At the GGA-PBE level, HfTiCN (R3m, no. 160) (+3.6% [1-100] uniaxial strain) shows a mean atomic volume of 11 Å³ per atom.
At the PET-OMat-S (machine-learned potential) level, Na5Sb5P6H2 (Cm) shows a mean atomic volume of 24 Å³ per atom.
At the r2SCAN+D3(BJ) level, AlInSb2 (P-4m2, no. 115) shows a mean atomic volume of 32 Å³ per atom.
According to r²SCAN, SnCaO3 (P4mm, no. 99) has a mean atomic volume of 13 Å³ per atom. In the lab, SnCaO3 (Pm-3m) shows a volume of 10.97 Å³/atom (diffraction).